Computed values

trigonal Ba23ZnSb8(BO3)8(01-11) (space group P3m1) / r²SCAN (remark: may be polar) / surface energy: 0.6 J/m^2
monoclinic Sr2PrSbO6 (space group P21/c) / HSE06 (remark: 4f levels left out) / computed band-gap energy: 5.5 eV
hexagonal BiPdTe (space group P63/mmc) / r2SCAN+rVV10 / E_form: 0.0 eV per atom
V4Ir (space group I4/m) / r²SCAN / E_form: -0.4 eV per atom
cubic Ac2Hf2O7 (space group Fd-3m) / r²SCAN / D_calc: 9.30 g/cm^3 / energy relative to competing phases: -55 meV per atom / atomisation energy per atom: 7.42 eV per atom
tetragonal CsIn2AsSe2 (space group P-4m2) / G0W0 from r2SCAN (with r2SCAN's spin-orbit coupling added) / computed lowest direct energy gap at the G0W0 level including spin–orbit interaction: 1.69 eV / computed ΔEg (direct minus fundamental, SOC-corrected G0W0): 0.00 eV
InAlO3 (space group R3c) / r²SCAN / shear modulus: 108 GPa / elastic modulus (E): 273 GPa
andradite garnet Ca3Fe2Si3O12 / r2SCAN+U / net magnetic moment μ: 0.0 μB/atom
trigonal HfZrGeO6 (space group P321) / r²SCAN / incompressibility: 210 GPa
trigonal SiC (space group P-3m1) / HSE06 / computed minimum direct band gap: 3.70 eV; vs observed: SiC (3C, F-43m): smallest direct gap = 5.8 eV (X5v-X1c critical point transition, assigned with band calculation, reflectivity)
ZnBeSe2 (space group Pna21) / r2SCAN+rVV10 / E_form: -0.9 eV per atom
triclinic Cu12AsSe3S2 (space group P-1) / GGA-PBEsol / cell volume per atom: 15 Å3/atom
Ni2GeSb (space group Pmmn) / r²SCAN / incompressibility: 139 GPa
Sr12Ge3SiO8 (space group I23) / r²SCAN / cell volume per atom: 22 Å3/atom
triclinic ZnIn3Al3SnN8 (space group P1) / G0W0 from r2SCAN (with r2SCAN's spin-orbit coupling added) / computed lowest direct energy gap at the G0W0 level including spin–orbit interaction: 2.55 eV / computed ΔEg (direct minus fundamental, SOC-corrected G0W0): 0.00 eV
trigonal Hf5NbC6(10-14) (space group P-3m1) / r²SCAN / surface energy: 1.8 J/m^2
tetragonal Ba6Ti4O13(O2) (space group P4/nmm) / r2SCAN+rVV10 / surface energy for the energetically favored orientation and termination: 0.56 J/m^2
ScV2Al20 (space group Fd-3m), interstitial H / r²SCAN / binding energy of a single interstitial H atom: -0.67 eV / relaxation volume of one H interstitial: 3.7 Å^3 / difference in total cell magnetic moment (with minus without one interstitial H atom): 0.00 Bohr magnetons
CuHgZnAlTe4 (space group I-4) / r²SCAN / clamped-ion permittivity ε∞ computed with the r2SCAN functional: 9.53
monoclinic Ni2PtRhO8(10-1) (space group P2/m), slab: large / RPBE / OH adsorption energy (RPBE): 1.55 eV / OOH adsorption energy (RPBE): 4.42 eV / OH adsorption energy minus OOH adsorption energy using the RPBE functional: -2.86 eV
cubic KTaO3 (space group Pm-3m) / HSE06 / computed minimum direct band gap: 4.24 eV / D_calc: 7.03 g/cm^3 / energy relative to competing phases: -65 meV per atom; vs observed: smallest direct gap = 4.35 eV (single crystal, spectroscopic ellipsometry), density = 7.022 g/cm³ (cubic perovskite, calculated from crystal structure)
triclinic AgVMoTeO8 (space group P-1) / r²SCAN / E_form: -1.7 eV per atom
monoclinic ordered GaSb0.2As0.8 (space group P21) / r2SCAN+rVV10 / D_calc: 5.42 g/cm^3 / energy relative to competing phases: 23 meV per atom / atomisation energy per atom: 3.39 eV per atom
orthorhombic Ti3AgAu2Al3(021) (space group Cmcm) / r²SCAN / surface energy: 1.4 J/m^2
K2BiSbTe4 (space group R-3m) / r2SCAN+rVV10 / E_form: -0.7 eV per atom
cubic Co2GaGe (space group Fm-3m) / r²SCAN / maximum local magnetic moment: 0.83 Bohr magnetons / saturation magnetization: 0.36 T / Fermi-level spin polarization magnitude: 27 % / energy of the lowest non-ferromagnetic order relative to the ferromagnetic state: 50 meV per magnetic atom
monoclinic NaCu3Zr2O6 (space group C2/m) / the study of doping limits (r2SCAN, against HSE06's band edges) / p-type Fermi-level pinning energy above the valence-band maximum: 0.12 eV / upper limit of the Fermi level under n-type doping, measured down from the CBM: 1.94 eV
trigonal CsLa4Al2Si8 (space group P-3m1) / r²SCAN / E_form: -0.5 eV per atom
orthorhombic BaYPd3 (space group Immm) / r²SCAN / D_calc: 7.51 g/cm^3 / energy relative to competing phases: 65 meV per atom / atomisation energy per atom: 4.41 eV per atom / electronic DOS g(EF): 0.54 per eV per atom
tetragonal Sr4PdO5 (space group I4/m), ISPIN = 1 / r²SCAN / D_calc: 5.63 g/cm^3 / atomisation energy per atom: 4.89 eV per atom / electronic DOS g(EF): 1.097 per eV per atom
monoclinic MnFeSi2(001) (space group P21) / r²SCAN / surface energy: 1.9 J/m^2
AlGeTe (space group R-3m), start: r²SCAN / GW (G0W0 from r2SCAN) / computed band-gap energy: 1.4 eV